First-principles data

HSE06 hybrid DFT gives Na2ZnSn5 (I-42d) a calculated band-gap energy of 0.74 eV.

DD-r2SCANH with spin-orbit coupling predicts that Cd7ZnTe8 (F-43m) has a calculated band-gap energy of 1.61 eV.

HSE06 hybrid DFT gives ZnGaGeN3 (P21) a calculated band-gap energy of 3.13 eV. Measurements on ZnGaGeN3 (alloy, P63mc) find a band gap of 3.03 eV (diffuse reflectance).

HSE06 hybrid DFT gives chalcopyrite BeSnP2 a calculated band-gap energy of 1.64 eV.

r2SCAN+rVV10 gives CdI2-type TiCl2 (P-3m1) a calculated band-gap energy of 0.73 eV.

r2SCAN meta-GGA gives TiMoRe2 (I4/mmm) a calculated band-gap energy of 0.00 eV.

HSE06 hybrid DFT gives K2SrBeI4Br2 (C2/c) a calculated band-gap energy of 4.72 eV.

r2SCAN+rVV10 predicts that HgCd3Ga4As4S4 (Pm) has a calculated band-gap energy of 0.97 eV.

HSE06 hybrid DFT predicts that K2SnSbCl (P3m1) has a calculated band-gap energy of 1.66 eV.

HSE06 hybrid DFT gives ZrTi3O8 (Pc) a calculated band-gap energy of 4.20 eV.

DD-RSH-CAM with spin-orbit coupling gives HgCdO2 (C2/m) a calculated band-gap energy of 2.73 eV.

an optimally tuned hybrid with spin-orbit coupling gives CuPt-ordered InGaP2 (R3m) a calculated band-gap energy of 1.48 eV. In the lab, InGaP2 (R3m) shows a band gap of 1.8 eV (CuPt-ordered, 298 K, approximate, spontaneously ordered sample).